At the r2SCAN-L level, In2Al2NAs3 (Amm2, orthorhombic) (under +2.25% shear between [100] and [001]) shows a strain-induced change in total energy of 1.350 meV atom⁻¹ and a τ_shear of 0.873 GPa.
At the DD-r2SCANH level, Y4Hf3Zr3O18 (Cm, monoclinic) (pressure: 5 GPa) shows a computed Eg (direct) of 5.327 eV.
At the HISS level, CFN (Pmmn, orthorhombic) shows a computed band gap of 7.88 eV.
At the DFT (r2SCAN) level, Ca3Ga3Si2TaO14 (P321, trigonal) shows an E_f of -2.93 eV atom⁻¹.
According to DFT (r2SCAN), elpasolite Cs2KGaF6 has a bulk modulus B0 of 39 GPa.
At the hybrid DFT (HSE06) level, KRhF6 (R-3, rhombohedral) (-2% (10-10) biaxial strain) shows a net spin moment of 0.25 Bohr magnetons per atom.
According to HSE06+BSE, Al2NbVO8 (Pmma, orthorhombic) has a binding energy E_bind of the lowest momentum-direct exciton of 1.554 eV, an optical gap (lowest bright exciton) of 3.424 eV and a n(589 nm) with excitonic effects of 2.105.
At the HLE16 level, HgBe2Zn2STe4 (P1, triclinic) shows an effective mass of electrons of 0.23 mₑ.
According to WC, rock salt YSe (pressure: 4.5 GPa) (remark: without LO-TO splitting) has a highest optical phonon frequency at Γ of 232 1/cm.
At the DFT (PBEsol) level, AgCu2PTe4 (Ama2, orthorhombic) (remark: doubtful: it relaxed to a cell whose proportions differ from the given one's by over 8%) shows a mean density of states in a window of roughly ±0.4 eV centred on EF of 0.468 states/eV per atom and an energy relative to the I-42m ordering of 58.66 meV atom⁻¹.
Experimentally, CaO (Fm-3m) has a volume of 13.94 Å³/atom (298 K, diffraction). At the DFT (PBEsol) level, CaO (Pm-3m, cubic) shows a V/N of 12.0 Å3/atom.
At the DFT (r2SCAN) level, Ag2CuAl4 (R3m, rhombohedral) (-1% (0001) biaxial strain) shows a strain-induced change in total energy of 1.939 meV atom⁻¹ and a mean in-plane normal stress in the tension-positive convention of -1.989 GPa.
At the DFT (PBEsol) level, CrFe2Pt (I-4m2) (remark: doubtful) shows a mean density of states in a window of roughly ±0.2 eV centred on EF of 0.868 states/eV per atom, a Fermi velocity averaged over the Fermi surface of 3.036 10⁵ m/s, a DOS spin polarization near EF of -42.13 %, a max. atomic spin moment ms of 2.324 Bohr magnetons, a magnetocrystalline anisotropy K per atom (K > 0 for an easy axis) of -0.525 meV atom⁻¹ and a MAE density (easy axis if positive) of -6.879 MJ/m³.
According to PET-OMat-S (machine-learned potential), Mn5Al (Cmmm) (remark: without LO-TO splitting) has a highest optical phonon frequency at Γ of 384 1/cm.
According to DFT (r2SCAN), LiNaAl2Se4 (Amm2, orthorhombic) has an energy relative to the I-42m ordering of 6.381 meV atom⁻¹.
According to HSE06+D3, C12H12N2S2 (P-1, triclinic) has a computed Eg (direct) of 3.678 eV.
According to HLE16, Li2BaSnO4 (I-42m, tetragonal) has a computed band gap of 3.84 eV.
At the GW (G₀W₀@r2SCAN) level, LiN3 (R-3m) (+1.12% shear strain between [0001] and [1-100]) shows a computed band gap of 7.15 eV.
At the DFT (r2SCAN) level, cubic Laves phase YCo2 (Fd-3m) (remark: without LO-TO splitting) shows a highest optical phonon frequency at Γ of 245 1/cm.
At the DFT (PBEsol) level, VRuCo2 (P4/mmm) shows a computed band gap of 0.00 eV.
According to DFT (r2SCAN), KLa2NbO6 (C2/m, monoclinic) has a V/N of 15.8 Å3/atom.
Measurements on Pt3In (Pm-3m) find a band gap of 0 eV (Cu3Au type, a metal, no gap). According to DFT (PBEsol), L12 Pt3In has a computed band gap of 0.00 eV.
According to DFT (r2SCAN), PdAg2Te (Cmcm) has a V/N of 20.7 Å3/atom.
According to MACE-MPA-0 (machine-learned potential), Cd2SnS3 (P-3m1, trigonal) (remark: without LO-TO splitting) has a highest optical phonon frequency at Γ of 243 1/cm.
As measured, URe2 (Cmcm) has a volume of 18.12 Å³/atom (diffraction). According to DFT (r2SCAN), URe2 (Cmcm, orthorhombic) has a V/N of 17.9 Å3/atom.
According to DFT (PBEsol), Pb2Sn2ZnS5 (R3m, rhombohedral) has a mean density of states in a window of roughly ±0.2 eV centred on EF of 0.039 states/eV per atom.
At the PET-MAD-S 1.6+D3(BJ) (machine-learned potential) level, BaLaBS4 (C2/m, monoclinic) shows an E_f of -1.95 eV atom⁻¹.
At the hybrid DFT (HSE06) level, ScPtCu2 (P4/mmm, tetragonal) shows an E_f of -0.55 eV atom⁻¹.
According to PET-OMat-S (machine-learned potential), Ge5SnS5Se (Pm, monoclinic) has a V/N of 22.4 Å3/atom.
At the DFT (PBEsol) level, NaSnH (P21/m) (remark: without LO-TO splitting) shows a highest optical phonon frequency at Γ of 1368 1/cm.
According to SCAN, In2AlPAs2 (P3m1, trigonal) has a mh* (harmonic average over directions) of 0.156 mₑ.
According to DFT (r2SCAN), a two-dimensional crystal of AmOBr (remark: doubtful) has a mean density of states in a window of roughly ±0.2 eV centred on EF of 0.495 states/eV per atom and a DOS spin polarization near EF of 100 %.